{"formula": "gallium phosphide", "case": "neutral vacancy on the Ga sublattice, 32-atom supercell", "xc": "GGA-PBE", "mean outward relaxation of the nearest neighbours around the defect [angstrom]": -0.099, "maximum atomic displacement in the host lattice [angstrom]": 0.099}
{"formula": "Mo₃SSe₇W", "sg": "Cm, No. 8", "case": "two-dimensional structure, layer count 2", "xc": "r2SCAN+D3(BJ)", "cleavage energy [J m⁻²]": 0.45}
{"formula": "Th2Zn", "sg": "I4/mcm", "xc": "PET-MAD-S 1.6 (machine-learned potential)", "C44 [GPa]": 27.87, "ν (Hill average)": 0.323, "polycrystalline longitudinal sound velocity [km/s]": 3.032, "transverse elastic wave velocity in the polycrystal [km/s]": 1.549, "Debye temperature derived from elastic moduli [K]": 172.9}
{"formula": "CsO₆SeTe", "sg": "Imma, No. 74", "case": "neutral vacancy on the Te sublattice, 36-atom supercell, referenced to the pure elements", "xc": "GGA-PBEsol", "remark": "doubtful: it includes the strain energy of another functional's geometry", "ΔE_f [eV]": 7.59}
{"formula": "(100) CCsNS surface", "sg": "Pnma, No. 62", "case": "7.9 Å thick layer", "xc": "GGA-PBEsol", "conduction band minimum below the vacuum level [eV]": 1.30}
{"formula": "Ge₅N₈Si", "sg": "Pm, No. 6", "case": "S on the N site (site 1 of 8), 1 in every 16 substituted", "xc": "GGA-PBEsol", "ΔE_sub [eV]": 3.11}
{"formula": "(112̄0) C₂PbSi surface", "sg": "R3m, No. 160", "case": "6.8 Å thick layer", "xc": "HSE06@PBE", "remark": "doubtful: the step to a band edge, which was taken from another method's bands, may not hold here", "conduction band minimum below the vacuum level [eV]": 3.57}
{"formula": "NbO₅Ta", "sg": "Pm, No. 6", "case": "+2.4% biaxial strain in the (001) plane, indexed on the ordered cell", "xc": "GGA-PBE", "computed largest spacing between adjacent energy levels near the Fermi level [eV]": 1.271, "computed energy gap between occupied and unoccupied states [eV]": 1.271}
{"formula": "(101̄0) hexagonal cadmium telluride surface", "case": "7.9 Å thick layer", "xc": "PET-OMat-S+D3(BJ) (machine-learned potential)", "surface energy σ [J m⁻²]": 0.32}
{"formula": "ZnTe", "sg": "F-43m", "case": "(110) surface, 8.7 Å film", "xc": "r2SCAN meta-GGA", "mean NN distance [angstrom]": 2.598, "film thickness (nucleus to nucleus) [angstrom]": 6.905, "separation of the closest pair of atoms [angstrom]": 2.589}
{"formula": "Sc2O3", "sg": "P-3m1", "xc": "SevenNet-0 (machine-learned potential)", "cell volume per atom [Å^3/atom]": 11.3, "measured": "Sc2O3 (Ia-3): volume 11.92 Å³/atom (diffraction)"}
{"formula": "(001) IrRu₂ surface", "sg": "C2/m, No. 12", "case": "12.5 Å thick layer", "xc": "GGA-PBE", "mean NN distance [angstrom]": 2.620, "film thickness (nucleus to nucleus) [angstrom]": 10.57, "separation of the closest pair of atoms [angstrom]": 2.595}